{"formula": "Au4PdBa7", "sg": "#8", "xc": "r²SCAN", "Ba-5d N(E_F) per eV per Ba atom": 0.69, "Pd-4d N(E_F) per eV per Pd atom": 0.037, "Au-5d N(E_F) per eV per Au atom": 0.022}
{"formula": "AlPtSr", "sg": "#198", "xc": "r²SCAN", "Drude plasma frequency [eV]": 3.76, "√⟨v_F²⟩ [×10⁵ m/s]": 5.87, "ρλ [×10⁻¹⁶ Ω m²]": 22.6}
{"formula": "Zn3Pt2Ca2", "sg": "#12", "xc": "r²SCAN", "stiffness coefficient c44 [GPa]": 53.1, "stiffness coefficient c55 [GPa]": 31.4, "stiffness coefficient c66 [GPa]": 28.7, "stiffness coefficient c15 [GPa]": 4.3, "stiffness coefficient c25 [GPa]": 10.8, "stiffness coefficient c35 [GPa]": 17.0}
{"formula": "CsCl-type LaAg", "sg": "Pm-3m", "xc": "r²SCAN", "average volume per atom [Å^3/atom]": 27.8, "experimental value": "volume = 26.58 Å³/atom (diffraction)"}
{"formula": "Cr2MnRb2Se6", "sg": "#12", "xc": "r2SCAN+rVV10", "4p-projected electron count per Se site in the occupied bands": 4.7, "centroid of the occupied Se 4p PDOS (E_VBM = 0) [eV]": -2.74}
{"formula": "Al6ZnPd5", "sg": "#10", "xc": "r²SCAN", "stiffness coefficient c44 [GPa]": 91.9, "stiffness coefficient c55 [GPa]": 21.0, "stiffness coefficient c66 [GPa]": 93.0, "stiffness coefficient c15 [GPa]": -1.8, "stiffness coefficient c25 [GPa]": 0.9, "stiffness coefficient c35 [GPa]": -1.0}
{"formula": "Pt6CrTa", "sg": "#123", "xc": "r²SCAN", "5d-projected electron count per Ta site in the occupied bands": 3.8, "centroid of the occupied Ta 5d PDOS (E_F = 0) [eV]": -4.18, "3d-projected electron count per Cr site in the occupied bands": 4.9, "centroid of the occupied Cr 3d PDOS (E_F = 0) [eV]": -1.72, "5d-projected electron count per Pt site in the occupied bands": 8.9, "centroid of the occupied Pt 5d PDOS (E_F = 0) [eV]": -3.81}
{"formula": "MoTaMgO6", "sg": "#102", "xc": "r2SCAN+U", "5d-projected electron count per Ta site in the occupied bands": 2.3, "centroid of the occupied Ta 5d PDOS (E_VBM = 0) [eV]": -4.79, "4d-projected electron count per Mo site in the occupied bands": 3.4, "centroid of the occupied Mo 4d PDOS (E_VBM = 0) [eV]": -4.45, "2p-projected electron count per O site in the occupied bands": 5.0, "centroid of the occupied O 2p PDOS (E_VBM = 0) [eV]": -3.45}
{"formula": "FeCoLaSrO6", "sg": "#8", "xc": "r2SCAN+U", "dE_g/dP [meV/GPa]": 19.2, "computed volume deformation potential of the band gap a_V [eV]": -3.33, "d ln μ/d ln V of the magnetic moment μ": 0.43, "incompressibility K [GPa]": 174}
{"formula": "Rh6Mg2C", "sg": "#225", "xc": "r²SCAN", "Drude plasma frequency [eV]": 4.69, "√⟨v_F²⟩ [×10⁵ m/s]": 4.42, "ρλ [×10⁻¹⁶ Ω m²]": 10.3}
{"formula": "Nb5Ga2Ge", "sg": "I4/mcm", "xc": "r²SCAN", "formation energy [eV/atom]": -0.48}
{"formula": "Al3PtIrNiZr3", "sg": "#174", "xc": "r²SCAN", "stiffness coefficient c11 [GPa]": 251, "stiffness coefficient c12 [GPa]": 94.3, "stiffness coefficient c13 [GPa]": 146, "stiffness coefficient c33 [GPa]": 194, "stiffness coefficient c44 [GPa]": 102}